Simulation summary

[r2SCAN] Ag3AsBr6 (No. 12) (remark: without LO-TO splitting): highest zone-center phonon frequency = 157 cm-1
[PBEsol] LiCuAs (No. 216): logarithmic mean energy of the phonons that couple = 16.0 meV, London penetration depth without defects = 38 nm, coherence length without defects = 2729 nm, product of λ and the phonons' mean square energy = 205 meV², thermodynamic critical field at 0 K = 2 mT
[r2SCAN] Bi4Re2O13 (No. 4): net magnetic moment = 0.00 μB/atom
[r2SCAN, of the electrons alone, at long wavelengths] Cs2LiGaF6 (No. 160): refractive index = 1.513, birefringence = 0.000
[PBEsol] Li2NiN (No. 191): formation energy = -0.38 eV/atom
[r2SCAN] Tl2Te3 (No. 63): density = 7.05 g/cm³, cohesive energy = 2.39 eV/atom; vs measured: Tl2Te3 (monoclinic, Cc): density 7.988 g/cm³ (X-ray density, X-ray diffraction)
[r2SCAN+rVV10] K2Ge3O7 (C2/c): formation energy = -1.94 eV/atom
[r2SCAN, for the best-conducting or the mean polarisation] LiPt2Zn (No. 225): energy of the lowest plasmon for the best-conducting or the mean polarisation = 17.66 eV
[rev-vdW-DF2] AlIBr4 (No. 15): net magnetic moment = 0.00 μB/atom
[HSE06] Cd(NH3)2Br2 (No. 35): calculated band gap = 4.58 eV
[r2SCAN] cotunnite (PbCl2), spin-paired calculation: formation energy = -1.40 eV/atom; vs measured: PbCl2 (Pnma): formation enthalpy -359 kJ/mol (standard enthalpy quoted from a thermochemical table)
[r2SCAN+U] Li2FeTcO6 (No. 148): largest atomic moment = 3.93 μB, magnetisation = 0.00 T, lead of parallel spins over the best other order = -58 meV per magnetic atom
[r2SCAN, from the optical spectrum] TaS2 (No. 194): plasma energy of the free electrons = 2.11 eV; vs measured: plasma energy 2.98 eV (single crystal, in the basal plane, in-plane reflectivity)
[PBEsol, harmonic] ThPd2Ge2 (No. 139), element: Ge: lowest optical phonon at Γ (negative if imaginary) by PBEsol = 63 cm⁻¹, highest phonon at Γ without the LO shift by PBEsol = 260 cm⁻¹, lowest phonon among the waves that double the cell (negative if imaginary) by PBEsol = 40 cm⁻¹, most imaginary phonon (negative, or 0 if there is none) by PBEsol = 0 cm⁻¹, top of the phonon spectrum by PBEsol = 266 cm⁻¹, mean phonon frequency by PBEsol = 133 cm⁻¹
[PBEsol] NdTaO4 (No. 14): volume = 13.1 Å³/atom; vs measured: NdTaO4 (C2/c): volume 13.06 Å³/atom (diffraction)
[r2SCAN+rVV10] SbS2 (No. 12): density = 4.34 g/cm³, cohesive energy = 3.21 eV/atom
[Boltzmann equation in r2SCAN] B3 BeS: share of the lattice thermal conductivity that is tunnelling between modes at 300 K by the Boltzmann equation in r2SCAN = 0.0 %, mean lattice thermal conductivity in r2SCAN at 300 K = 150 W/(m K), ratio of the best direction's lattice thermal conductivity to the worst's at 300 K by the Boltzmann equation in r2SCAN = 1.00, lattice thermal conductivity in its worst direction at 300 K by the Boltzmann equation in r2SCAN = 150.10 W/(m K), mean width of the phonons, as a share of their frequency, at 300 K by the Boltzmann equation in r2SCAN = 0.3 %
[derived from perturbation theory for the dielectric response (r2SCAN)] α-ZrNBr: birefringence within the layers = 0.136
[r2SCAN+rVV10, from the optical spectrum] RbAu5 (P6/mmm): plasma energy of the free electrons = 5.31 eV
[HSE06] PbV2Cl6 (No. 146): calculated least direct gap = 3.24 eV
[PBEsol] NaAlGe (P4/nmm): net magnetic moment = 0.00 μB/atom
[r2SCAN, of the electrons alone, at long wavelengths] Cs2AgAuCl6 (I4/mmm): birefringence = 1.406, refractive index = 2.969
[r2SCAN] Na4AlGe (No. 129): density = 1.80 g/cm³, energy above competing phases = 24 meV/atom, states at Fermi level = 0.30 per eV per atom
[r2SCAN+rVV10] BaTl2Se (No. 123), spin-paired calculation: volume = 32.5 Å³/atom